| Compound | Symmetry | Case | Theory | Remark | Result | experiment |
|---|---|---|---|---|---|---|
| InGaZnO₄ | P2/m | N–vacancy defect pair (N_O–V_O), ordered mixed crystal | HSE06 hybrid DFT | the host may rearrange around N_O–v_O(+4); N_O–v_O(+4) may not be converged | (+4/+2) thermodynamic transition level above the valence band edge 0.73 eV; (+4/+2) thermodynamic transition level below the conduction band edge 2.25 eV | - |
| CaIn₂F₈ | C2/m | Zr-for-In substitution (Zr_In) | r2SCAN with HSE06 band edges | further charges may be stable | ZPL for capture of a valence-band hole (initial charge state 0) 5.51 eV; structural relaxation energy after a defect of charge 0 captures a hole 2.31 eV; mean phonon energy of the q → q + 1 hole-capture transition with q = 0 42 meV; lower bound on the Huang–Rhys factor S for hole capture in charge state 0 54.6; classical hole capture barrier (q = 0) 1.10 eV; peak emission energy E_em for hole capture at charge 0 (if radiative) 3.19 eV | - |
| LaRh₂SnGe (101) | P4/nmm | outermost layer La, subsurface RhSn | r2SCAN meta-GGA | - | scalar surface stress ½ Tr f (positive if tensile) 1.7 N/m | - |
| pyrite-type ZnSe2 | Pa-3 | (110) surface, ending in Se over Zn2Se2, from the bulk band edges | HSE06 hybrid DFT | - | IP 5.51 eV | - |
| (InₓLa₁₋ₓ)₂O₃ (x = 0.625) | Ia3̄ | randomly substituted solid solution | r2SCAN meta-GGA | - | cell volume per atom 14.9 Å³/atom | - |
| TlAgICl | P3m1 | - | r2SCAN+rVV10 | - | exfoliation energy per unit area 40.0 meV Å⁻²; E_exfol/atom 187 meV per atom; exfoliation energy of the unrelaxed monolayer 50.2 meV Å⁻²; vacuum level difference between the two sides of the monolayer 2.85 eV; vertical distance between the top and bottom atoms of a layer 4.08 angstrom | - |
| Y₂(CN₂)₃ | R3̄c | Mg-for-Y substitution (Mg_Y) | r2SCAN with HSE06 band edges | further charges may be stable | zero-phonon line for electron capture in charge state 0 3.96 eV; Franck–Condon shift for electron capture at charge 0 0.85 eV; average phonon energy for electron capture in charge state 0 64 meV; lower limit of the Huang-Rhys parameter for electron capture at q = 0 13.2; classical barrier for nonradiative electron capture in the 0 charge state 2.86 eV; luminescence peak if a centre of charge 0 captures an electron radiatively 3.11 eV | - |
| Co₂₁Ge₂B₆ (100) | Fm3̄m | outermost layer a half-occupied layer of Ge, subsurface B | r2SCAN meta-GGA | - | magnetization integrated within the sphere around each topmost Co atom 1.93 Bohr magnetons | - |
| BiCoSeO₆ (101̄0) | P3̄1c | outermost layer a half-occupied layer of Bi₂O₄, subsurface CoSe, from the bulk band edges | HSE06 hybrid DFT | - | IP 7.12 eV | - |
| C₁₀H₈Cl₄O₆Pb | C2/c | H vacancy (V_H), 8f position, fractional coordinates 0.23, 0.42, 0.75, with the compound's decomposition products as reservoirs | r2SCAN+rVV10 with HSE06 band edges | - | defect formation energy of the +1 charge state for E_F at the valence band edge -1.26 eV; defect formation energy of the 0 charge state for E_F at the valence band edge 1.33 eV; defect formation energy of the -1 charge state for E_F at the valence band edge 4.85 eV | - |
| CuGaSeS | I2₁2₁2₁ | H interstitial defect (Hᵢ) | r2SCAN with HSE06 band edges | - | (+1/-1) thermodynamic transition level above the valence band edge 1.09 eV; (+1/-1) thermodynamic transition level below the conduction band edge 0.65 eV | - |
| half-Heusler TiCoSb (111) | - | outermost layer Ti, subsurface Co, from the bulk band edges | r2SCAN meta-GGA | - | CBM depth below vacuum 2.83 eV | - |
| Ba₂Mn₃Sb₂O₂ (101) | I4/mmm | outermost layer a half-occupied layer of MnO, subsurface Sb | r2SCAN meta-GGA | - | magnetization integrated within the sphere around each topmost Mn atom 4.01 Bohr magnetons | - |
| (SbₓY₁₋ₓ)₂S₃ (x = 0.875) | Pnma | randomly substituted solid solution | HSE06 hybrid DFT | - | calculated SOC-corrected band gap 2.07 eV; calculated smallest direct gap 2.13 eV | - |
| CdS₁₋ₓTeₓ (x = 0.625) | P6₃mc | randomly substituted solid solution | r2SCAN+rVV10 | - | cell volume per atom 30.7 Å³/atom | - |
| Sr₂MgWO₆ (101) | I4/m | outermost layer a half-occupied layer of Mg, subsurface O | r2SCAN meta-GGA | - | scalar surface stress ½ Tr f (positive if tensile) -1.3 N/m | - |
| MgMn(CO₃)₂ (101̄4) | R3̄ | outermost layer O, subsurface O and MgMnC₂O₂, from the bulk band edges | r2SCAN+U | - | IP 6.46 eV | - |
| Ca₂V₂O₇ (110) | C2/m | outermost layer 2 O, subsurface Ca, from the bulk band edges | HSE06 hybrid DFT | - | IP 7.93 eV | - |
| KBi₂CuS₄ | Cmc2₁ | F-for-S substitution (F_S), at (0, 0.43, 0.01), Wyckoff 4a | r2SCAN with HSE06 band edges | - | FWHM at room temperature of the luminescence from hole capture by a centre of charge -3 0.38 eV | - |
| CdZnS₂ (110) | Pmc2₁ | outermost layer CdZnS₂, subsurface CdZnS₂ | r2SCAN meta-GGA | - | scalar surface stress ½ Tr f (positive if tensile) 0.1 N/m | - |
| Ag3P11 | Cm | (11-1) surface, ending in half a plane of Ag over P | r2SCAN meta-GGA | - | electron work function 4.87 eV | - |
| SnₓGe₁₋ₓO₂ (x = 0.738) | P4₂/mnm | randomly substituted solid solution | r2SCAN meta-GGA | - | cell volume per atom 11.3 Å³/atom | - |
| cubic double perovskite Sr₂GaSbO₆ | - | - | r2SCAN meta-GGA | - | calculated smallest direct gap 1.94 eV; calculated SOC-corrected band gap 1.94 eV | Sr2GaSbO6 (B-site ordered tetragonal double perovskite, I4/m): band gap 3.83 eV (powder, 300 K, diffuse reflectance) |
| wurtzite ZnTe | P6₃mc | O-for-Te substitution (O_Te), defect formation energy minimized over growth conditions | r2SCAN+rVV10 with HSE06 band edges | - | defect formation energy at mid-gap 1.75 eV | - |
| La₂C₃ (211) | I4̄3d | outermost layer La, subsurface La and C and, on the other side, outermost layer La, subsurface C, C, La and C | r2SCAN meta-GGA | - | surface energy γ̄ (mean of top and bottom surfaces) 0.90 J/m^2; half the trace of the mean surface stress tensor (tensile positive) 0.4 N/m | - |
| C₁₄H₂₈Cu₂O₂₀ (011) | P1̄ | outermost layer H (out of H₃O₂), subsurface a half-occupied layer of O, 2 H (out of H₄O), H, H₂O (out of H₄O), a half-occupied layer of O, CuO, O, H, H₂O₂ (out of H₃O₂) and H | r2SCAN+rVV10 | - | outward relaxation of surface H atoms relative to the slab center -0.49 angstrom | - |
| CaCr₂F₁₂ | P1̄ | - | r2SCAN+U+rVV10 | - | net moment μ_net of the free-standing layer 2 μB per formula unit; vertical distance between the top and bottom atoms of a layer 7.47 angstrom; interlayer spacing in the crystal 8.29 angstrom; shortest distance between atoms in adjacent layers 2.74 angstrom | - |
| CsK₂Ho(PO₄)₂ | P3̄m1 | N-for-O substitution (N_O), 6i site, fractional coordinates 0.18, 0.82, 0.66, growth regime where this defect forms most readily | r2SCAN with HSE06 band edges | - | defect formation energy at mid-gap 1.36 eV | - |
| SrCa2LaTe4 | P2/m | (10-1) surface, ending in SrCaTe2 over CaLaTe2 | r2SCAN+rVV10 | - | electron work function 2.62 eV | - |
| Cu₂CdGeSe₃S (001) | Cm | outermost layer a half-occupied layer of Cu, subsurface SeS, from the bulk band edges | r2SCAN meta-GGA | - | IP 4.96 eV | - |
| A-type Y₂O₃ | - | Mg-for-Y substitution (Mg_Y) | r2SCAN with HSE06 band edges | further charges may be stable | number of unpaired electrons (q = +1) 0.00; number of unpaired electrons (q = 0) 1; number of unpaired electrons (q = -1) 0.00 | - |
| BaGeSi3O9 | P-6c2 | F on O's site, site 12l at 0.1 0.43 0.11 | HSE06 hybrid DFT | - | (+1/-1) thermodynamic transition level above the valence band edge 4.79 eV; (+1/-1) thermodynamic transition level below the conduction band edge 1.21 eV | - |